crystal; symmetry; case; lab value; theory; remark; result
PtS; P6₃mc, #186; -; PtS (P42/mmc): volume 18.36 Å³/atom (diffraction); SOGGA; doubtful: it relaxed to a cell whose proportions differ from the given one's by over 8%; volume 17.5 Å³/atom
Ru2NiAl3; P4/mmm; -1.6% uniaxial strain along [001]; -; DFT-PBEsol; -; volume 12.7 Å³/atom
HfNiGa; P-62m, #189; ε_[0001] = +3%, uniaxial; -; DFT (r2SCAN); -; density of states within about 0.2 eV of the Fermi level 0.379 states/eV per atom
Ba₂In₂O₅; P2₁/c, #14; -; -; DFT (LDA); doubtful: it includes the strain energy of another functional's geometry; formation energy -2.14 eV/atom
TiCoGe; P-62m, #189; -; -; DFT (r2SCAN); doubtful: it relaxed to a cell whose proportions differ from the given one's by over 8%; formation energy -0.57 eV/atom
USb₂; Pnma, #62; -; USb2 (P4/nmm): formation enthalpy -176 kJ/mol (298 K); MACE-MPA-0 (machine-learned potential); -; formation energy -0.23 eV/atom
IrSi; Pm-3m; -; -; WC; doubtful: the cell is unstable against strain in DFT; "elastic constant C11 116.6 GPa; elastic constant C12 336.5 GPa; elastic constant C44 91.29 GPa"
Ga4TeSe3; Cm; +2.4% uniaxial strain along [010]; -; r2SCAN+D3(BJ); doubtful; mean electron effective mass 0.16 m_e